Simulation summary

Calculations on nickel tungsten oxide (NiWO4) in P2/c (+3% biaxial strain in the (100) plane) with r2SCAN (remark: not the ground state) yield a min. optical phonon freq. at Γ (imag. as negative) of 84.91 1/cm.
Measurements on unstrained WP2 (C2/m) find a volume of 14.60 Å³/atom (diffraction). With HSE06, we obtain for tungsten diphosphide (WP2) in C2/m (-3% uniaxial strain along [100]) a mean atomic volume of 14.2 Å^3/atom.
Calculations on Na2SrSnBr6 in R3 with PET-OMAD-S (machine-learned potential) (remark: without LO-TO splitting) yield a maximum zone-center phonon frequency (no LO-TO splitting) of 156 1/cm.
With PET-OMat-S+D3(BJ) (machine-learned potential), we obtain for VHfI6 in P-31m (remark: not the ground state) a C44 of 3.05 GPa and a Poisson's ratio (Hill) of 0.238.
With HSE06, we obtain for AlCdMgCa3 in I4/mmm a ΔEf of -0.19 eV/atom.
Calculations on ordered K0.5Rb0.5AgO2 in Amm2 (at 10 GPa) with AM05 yield a mean atomic volume of 15.0 Å^3/atom.
Calculations on SrO3 in Aea2 (+3% shear strain between [100] and [010]) with r2SCAN yield a mean NN distance of 1.715 angstrom, a d_min(O–first shell) of 1.449 angstrom and a distance from oxygen to the furthest atom in its first coordination sphere of 1.451 angstrom.
With r2SCAN, we obtain for Cu3RbSe2 in P-3m1 a directionally averaged hole effective mass (harmonic mean) of 0.597 m_e.